formula & symmetry & system & observed & theory & average volume per atom [Å³ per atom] \\
\hline
hexagonal ZnTe & P6$_{3}$mc & - & volume = 27.59 Å³/atom (diffraction) & r²SCAN+rVV10 & 28.1 \\
Hf$_{3}$AlN$_{5}$ & P2$_{1}$/m & - & - & r2SCAN meta-GGA & 12.4 \\
NbSn2Bi & C2 & - & - & r²SCAN+rVV10 & 26.6 \\
Sc$_{2}$SbTe$_{3}$ & P$\bar{3}$m1 & - & - & r²SCAN+rVV10 & 30.4 \\
CoWO7Se & Cm & - & - & r²SCAN+U+rVV10 & 13.8 \\
Sn$_{2}$Pd$_{6}$Ge & P$\bar{6}$2m & - & - & r2SCAN meta-GGA & 16.4 \\
Ra2PtO2 & I4/mmm & - & - & r2SCAN meta-GGA & 22.0 \\
TiAgAu2P5 & Pm & - & - & r²SCAN+rVV10 & 17.3 \\
UAgSmO$_{5}$ & P2$_{1}$/c & - & - & r2SCAN meta-GGA & 15.0 \\
CsPt2Al & I-42d & - & - & r2SCAN meta-GGA & 27.3 \\
TaAgSb$_{2}$Te$_{6}$ & P$\bar{1}$ & - & - & r²SCAN+rVV10 & 30.0 \\
Pd$_{3}$CoS$_{4}$ & P4$_{2}$/m & - & - & GGA-PBEsol & 16.1 \\
BeCo$_{2}$Ti & R$\bar{3}$m & - & - & r2SCAN meta-GGA & 11.4 \\
RuSr$_{2}$IO$_{6}$ & P2$_{1}$/c & - & - & r2SCAN meta-GGA & 14.6 \\
IrSr$_{3}$O$_{5}$ & P2$_{1}$ & - & - & r2SCAN meta-GGA & 15.0 \\
ThK$_{2}$Sb$_{2}$ & Ibam & spin polarisation off & - & r²SCAN+rVV10 & 45.6 \\
GaAuHg$_{2}$Te$_{4}$ & I$\bar{4}$2m & - & - & r²SCAN+rVV10 & 32.1 \\
PtZnO$_{2}$ & Pc & - & - & r2SCAN meta-GGA & 12.0 \\
TaZr$_{2}$Co$_{2}$N$_{5}$ & Cm & - & - & r2SCAN meta-GGA & 11.1 \\
Cu8Te6F9 & P1 & no spin & - & r²SCAN+rVV10 & 18.1 \\
PdCoMgO$_{3}$ & C2/m & - & - & r²SCAN+U & 11.1 \\
BaSb$_{2}$Te$_{4}$ & P2$_{1}$/c & - & - & HSEsol & 34.8 \\
Sn3Bi2 & I4/mmm & - & - & r²SCAN+rVV10 & 28.5 \\
Hf$_{2}$O$_{3}$Se & P$\bar{1}$ & - & - & r²SCAN+rVV10 & 15.1 \\
Fe$_{6}$La$_{4}$O$_{15}$ & Cm & - & - & r2SCAN meta-GGA & 13.6 \\
OsBa$_{2}$O$_{3}$N & Immm & - & - & r2SCAN meta-GGA & 15.2 \\
Zr$_{3}$Sc$_{3}$Si$_{2}$P$_{4}$S$_{24}$Cl & P1 & - & - & r²SCAN+rVV10 & 24.4 \\
GaMg$_{2}$LaO$_{5}$ & P$\bar{1}$ & - & - & r2SCAN meta-GGA & 11.8 \\
Mn$_{2}$BaTe$_{2}$S & Pmmn & - & - & r²SCAN+rVV10 & 30.9 \\
Gd$_{3}$O$_{4}$ & Pnma & - & - & r²SCAN+rVV10 & 13.9 \\
Ni$_{2}$Cu$_{2}$O$_{5}$ & P$\bar{1}$ & - & - & r²SCAN+U & 9.7 \\
Mg$_{5}$P$_{2}$Te$_{2}$ & P$\bar{3}$m1 & - & - & r²SCAN+rVV10 & 22.2 \\